DFT results

rhombohedral titanium nickel silicide (TiNi2Si3) (space group R3m, No. 160), under 4.5 GPa pressure
functional: r2SCAN
calculated energy band gap: 0.00 eV

rhombohedral Rb2KAg3Bi2 intermetallic (space group R-3m, No. 166)
functional: SOGGA
harmonic average of the effective mass of holes over crystal directions: 0.696 m_e

Ti9O17 (space group P-1), +1% biaxial strain in the (010) plane
functional: GFN1-xTB (tight binding)
N(E) within ~0.4 eV of EF: 0.907 states/eV per atom
E_strain: 1.568 meV atom⁻¹
direction-averaged in-plane stress σip (positive for tension): 2.518 GPa

PdNiAu6 (space group I4/mmm)
functional: r2SCAN
ΔEf: 0.01 eV per atom

Sr4TaNbN2O6 (space group Amm2)
functional: r2SCAN
volume: 14.8 Å3/atom

orthorhombic vanadium molybdenum oxide (V2MoO8) (space group Cmm2, No. 35), +2% biaxial (010) strain at constant perpendicular cell length
functional: r2SCAN
harmonic average of the effective mass of holes over crystal directions: 2.105 m_e
E_strain: 6.497 meV atom⁻¹
direction-averaged in-plane stress σip (positive for tension): 4.178 GPa

monoclinic KCN5O2 (space group Cc, No. 9), under biaxial strain of -1% in the (001) plane
functional: HSE06
calculated energy band gap: 4.35 eV

F (space group Cmce), at 8 GPa
functional: r2SCAN+D3(BJ)
calculated lowest direct band-gap energy E_dir: 3.594 eV

monoclinic barium orthovanadate (space group C2/m, No. 12)
functional: PBEsol
remark: doubtful: two programs disagree under PBEsol
harmonic average of the effective mass of holes over crystal directions: 2.186 m_e

orthorhombic MnFe2Al3 intermetallic (space group Cmmm, No. 65), under 2 GPa pressure
functional: WC
N(E) within ~0.2 eV of EF: 0.916 states/eV per atom
spin polarization around the Fermi energy: -69.14 %
maximum site-projected spin moment: 2.091 Bohr magnetons

CaGeSe2 (space group Fd-3m)
functional: PBEsol
ΔEf: -1.08 eV per atom

ScGa6As7 (space group R3m)
functional: HSE06
calculated lowest direct band-gap energy E_dir: 1.395 eV

orthorhombic Au6AgAl2 intermetallic (space group Fmmm, No. 69)
functional: AM05
remark: doubtful: it includes the strain energy of another functional's geometry
ΔEf: -0.24 eV per atom

CrB-type niobium monoboride, under biaxial strain of +2.25% in the (001) plane
functional: rSCAN
volume: 11.8 Å3/atom
experimental value: unstrained NbB (Cmcm): volume 11.39 Å³/atom (diffraction)

rhombohedral vanadium(IV) sulfide (space group R3m, No. 160)
functional: vdW-DF-cx
remark: doubtful: it includes the strain energy of another functional's geometry
ΔEf: -1.16 eV per atom

Ta4V6GeSi (space group P-3m1), +2% biaxial strain in the (0001) plane
functional: PBEsol
N(E) within ~0.4 eV of EF: 1.099 states/eV per atom
E_strain: 11.19 meV atom⁻¹
direction-averaged in-plane stress σip (positive for tension): 5.564 GPa

tetragonal ordered CoGa0.8Al0.2 (space group P4/mmm, No. 123), +0.75% strain applied along the [110] axis
functional: r2SCAN
mean ε_trans: -0.196 %

tetragonal beryllium cadmium tin oxide (BeCdSnO4) (space group I-4, No. 82)
functional: HSE06
elastic constant C33: 95.76 GPa
elastic constant C44: 42.76 GPa
Poisson's ratio from the Hill-averaged bulk and shear moduli: 0.316
longitudinal sound speed in the polycrystalline material: 5.275 km s⁻¹
vt (polycrystal): 2.739 km s⁻¹
Debye temperature from elastic constants: 383.2 K

triclinic nickel tantalum chloride (NiTa2Cl12) (space group P-1, No. 2), -2.4% strain applied along the [100] axis
functional: HSE06
remark: doubtful
harmonic average of the effective mass of holes over crystal directions: 1.488 m_e

rhombohedral Cs2Rb2KCuSb2 (space group R-3m, No. 166), under biaxial strain of -1% in the (10-10) plane
functional: GW (G0W0 from r2SCAN)
calculated lowest direct band-gap energy E_dir: 1.765 eV

cubic BaGeBr6 (space group Fm-3m, No. 225)
functional: PBEsol
lowest zone-center optical phonon frequency (negative if imaginary): -31.89 cm⁻¹
birefringence n∥ − n⊥ relative to the optic axis: 0.000

orthorhombic LaCu4In intermetallic (space group Cmmm, No. 65)
functional: LDA
remark: doubtful: it includes the strain energy of another functional's geometry
ΔEf: -0.18 eV per atom

Cr7Ge (space group Pm-3)
functional: RPA@r2SCAN
ΔEf: 0.02 eV per atom

tetragonal ScCu2Zn intermetallic (space group P4/mmm, No. 123)
functional: RPA@r2SCAN
ΔEf: -0.18 eV per atom